rock-salt AgCl, +1.6% uniaxial strain along [111], other dimensions held by r²SCAN (remark: without LO-TO splitting) -> top zone-centre optical mode 111 cm-1; vs experiment: unstrained AgCl (Fm-3m): highest zone-centre phonon 105 cm⁻¹ (290 K, far-infrared reflection)
Br6 Cu2 Mo1 in R-3, no. 148, -1.2% biaxial strain in the (0001) plane by HSEsol -> net spin moment 0.22 μB per atom
ordered Ge0.5Si0.5O2 in I4_1md, no. 109, -2% uniaxial strain along [110] by evGW@r2SCAN -> calculated direct band gap 6.824 eV
Mg2Cd2Zn2TeSe5 in Pm by r²SCAN -> enthalpy of formation -0.92 eV/atom
Cu2 Pb1 S2 Se2 Zn1 in Fmm2, no. 42 by GGA-PBEsol -> atomic volume 21.7 Å³/atom
F1 La1 S1 in P-6m2, no. 187 by GGA-PBEsol -> static εr 18.6
NaCa2PO in P4/mmm by r²SCAN -> CBM effective mass 0.28 m_0
B3 N4 Sc1 in Pm, no. 6 by MGGAC -> calculated direct band gap 1.339 eV
Al1 Ni4 Sc1 in Cmmm, no. 65 by HSE -> atomic volume 13.0 Å³/atom
Al1 Mg2 Rh4 Si1 in P4/mmm, no. 123 by GGA-PBEsol -> softest optical mode frequency at q = 0 (negative if unstable) 137.1 cm-1, basal-plane ρe-ph at 300 K 3.443 uOhm cm, phonon-limited resistivity along the c axis at 300 K 3.680 uOhm cm, electron-phonon coupling parameter 0.064, electronic mean free path at T = 300 K 59.42 nm
Ca1 Cl1 N1 Sr1 in R-3m, no. 166 by HSE -> calculated E_gap 3.19 eV
Co1 Ni5 in P4/mmm, no. 123, -1.6% uniaxial strain along [110] by MEAM (force field) -> elastic strain energy 1.421 meV/atom, stress along the uniaxial loading direction (positive for tension) -2.573 GPa